At the HSE06 level, TiTaSb (#139) (+5.4% [001]/[110] shear strain) shows a theoretical VBM–CBM gap of 0.00 eV. At the BEEF-vdW level, TaNbWC3 (Fmm2) shows a near-Fermi-level density of states (DOS, window half-width ≈ 0.4 eV) of 0.406 states/eV per atom. Experiment gives Tl3AsSe3 (R3m) a volume of 28.50 Å³/atom (diffraction). According to LDA, Tl3AsSe3 (R3m) has an average volume per atom of 26.9 Å^3/atom. At the PBEsol level, V6Mo3ZnSn2 (Immm) shows a net magnetization of 0.29 μ_B/atom. According to PBEsol, LaInSe2 (Pmn21) has a directional harmonic mean hole mass ⟨1/m$_h$*⟩⁻¹ of 0.266 m0, a G$_{VRH}$ of 31.56 GPa, a VRH-averaged elastic modulus E of 80.24 GPa, a ν$_H$ of 0.271 and a longitudinal wave speed c$_L$ in a polycrystal of 3.899 km/s. According to LDA, carbon dioxide (#9) (remark: doubtful: it includes the strain energy of another functional's geometry) has a formation enthalpy of -1.19 eV atom⁻¹. At the r²SCAN+rVV10+SOC level, Na$_2$Pb$_2$S$_3$ (#12) ([001] axis strained uniaxially by +1.5%) shows an average volume per atom of 28.1 Å^3/atom. According to PET-MAD-S 1.6 (machine-learned potential), Be$_2$CdSe$_2$Te (#36) has an average volume per atom of 22.1 Å^3/atom.